Calculated properties

Calculations on KYTi2O6 (space group Amm2, orthorhombic) with MACE-MPA-0+D3(BJ) (machine-learned potential) (remark: without LO-TO splitting) yield a highest phonon wavenumber at q = 0 (without LO–TO splitting) of 801 1/cm.

Calculations on Cd5SeTe4 (space group R3m, rhombohedral) (+1.6% biaxial strain in (0001), no Poisson relaxation) with PBEsol yield a strain energy of 4.389 meV per atom and an average in-plane normal stress (+ tensile, − compressive) of 1.477 GPa.

With PBEsol, we obtain for V4C3N (space group Pm-3m) a density of 6.032 g/cc, a mean nearest-neighbour (NN) spacing of 2.059 Å, a cell length a of 4.119 Å and a ⟨dNN⟩ (V site, 6-fold coordination) of 2.059 Å.

With rev-vdW-DF2, we obtain for ScGe2SbS5 (space group P3m1, trigonal) (-2% (0001) biaxial strain) (remark: doubtful) a harmonic mean of the directional hole effective masses of 1.211 mₑ.

Calculations on Al4AsP3 (space group P-43m, cubic) with mBJ yield a theoretical smallest direct gap of 2.085 eV.

Calculations on ZrSiO4 (space group C2/m, monoclinic) with PBEsol yield a theoretical smallest direct gap of 4.367 eV.

Calculations on Cu2O (space group Pn-3m) with PBE+D3(BJ) yield a V/N of 12.9 Å³/atom. When it is measured, the volume is 12.97 Å³/atom (diffraction).

With LDA, we obtain for ScIn3O6 (space group R3, rhombohedral) a theoretical smallest direct gap of 2.393 eV.

Calculations on beta-Si3N4 (space group P63/m, hexagonal) (initial symmetry P63/m) with PBEsol yield a density of 3.176 g/cc, a mean nearest-neighbour (NN) spacing of 1.737 Å, a cell length a of 7.628 Å, a unit-cell edge length c of 2.912 Å and a shortest Si–X distance (X any atom) of 1.734 Å. Experimentally, it has a density of 3.2 g/cm³ (β, whisker) and a = 7.608, c = 2.911 Å (β).

With PBE, we obtain for elpasolite K2NaAlF6 (+1.5% (111) biaxial strain) a theoretical Eg of 6.71 eV.

With PBEsol, we obtain for MgGa2GeN4 (space group I-4, tetragonal) (+3% (110) biaxial strain) a unit-cell edge length c of 9.371 Å, a density of 5.033 g/cc, a mean nearest-neighbour (NN) spacing of 1.940 Å, a shortest center-to-vertex distance in the Mg coordination polyhedron of 2.068 Å, a longest Mg–X distance (X = first-shell neighbor) of 2.095 Å and a (110) out-of-plane strain of -1.464 %.

With PET-OMat-S (machine-learned potential), we obtain for orthorhombic PtSi (space group Pnma, orthorhombic) (-3.6% (001) biaxial strain) a strain energy of 36.35 meV per atom and an average in-plane normal stress (+ tensile, − compressive) of -10.38 GPa.